When L12-ordered Fe3Pt (-2.4% biaxial strain in the (001) plane) is calculated with WC, the net magnetization is 2.09 μB/atom. When unstrained Fe3Pt (Cu3Au (L1_2) type, ordered, Pm-3m) is measured, the saturation moment per atom is 2.2 μB (extrapolated to 0 K, magnetization).
When CdHgZnS3 (space group P3m1) is calculated with hybrid DFT (HSE06), the calculated VBM–CBM gap is 1.16 eV.
When MgCdZnO3 (space group Cm) (+4.5% shear strain between [010] and [001]) is calculated with DFT (PBEsol), the E_strain is 4.296 meV/atom and the τ_shear is 2.342 GPa.
We ran WC on AuBiSn2 (space group P-3m1) and found that its atomic volume is 27.5 Å3/atom.
When an isolated sheet of magnesium iodide is calculated with DFT (PBEsol), the mean 2D Young's modulus is 29.00 N/m.
We ran r2SCANh on Sr2ZrTiO6 (space group I4/m) (at 4 GPa) and found that its calculated minimum direct band gap is 3.984 eV.
When rock-salt HfN (space group Fm-3m) is calculated with WC, the elastic constant C44 is 128.8 GPa, the ν_VRH is 0.252, the polycrystalline longitudinal sound velocity is 6.058 km/s, the S-wave velocity of the polycrystalline material is 3.489 km/s and the elastic Debye temperature θD is 512.1 K. When HfN (Fm-3m) is measured, the C44 is 150 GPa (295 K, neutron scattering), the Poisson's ratio is 0.25 (cubic) and the Debye temperature is 421 K (B1, calorimetric, computed per mole of metal atoms only, low-temperature specific heat).
When Sc2In3AlN6 (space group Fmmm) (+0.75% shear strain between [010] and [001]) is calculated with DFT (PBE), the E_strain is 0.289 meV/atom and the τ_shear is 1.038 GPa.